First-principles data

formula & space group & case & method & theoretical direct band gap [eV] & experimental value \\
\hline
orthorhombic silicon diselenide & - & at 1 gigapascals & HSE06+D3(BJ) & 2.809 & - \\
Zn4SeSPo2 & I-4, tetragonal & - & HSE06 & 1.237 & - \\
ZnCaO2 & R-3m, rhombohedral & using the SrZnO2 cell parameters & HSE06 & 4.081 & - \\
lead(II) oxide & I4/m, tetragonal & applied [100]–[001] shear of +3.6% & HISS & 2.713 & unstrained PbO (P4/nmm): smallest direct gap 2.84 eV (300 K, optical absorption) \\